Computed values

crystal	symmetry	measured	method	calculated lowest direct bandgap [eV]
NiSb2Si2O10	P-1	-	r2SCAN+U	3.14
PdTe2I6	P-1	-	HSE06	1.90
BaZnOS	Cmcm	-	HSE06	3.76
KSeH	P21/m	-	r2SCAN	3.28
rutile SnO2	-	band gap 3.5 eV (rutile)	PBE	0.68
β-InSe	P63/mmc	band gap 1.27 eV (300 K, optical absorption)	HSE06	1.08
Mn2CrWO6	P1	-	r2SCAN+U	1.33
NiTeO4	I41md	-	r2SCAN+U	0.44
Na2SnSi	C2/c	-	r2SCAN	0.78
RbScTiO4	P-1	-	r2SCAN+rVV10	4.02
ZnMnS2	P3m1	-	HSE06	3.36
TaOsSb	F-43m	-	PBE	1.55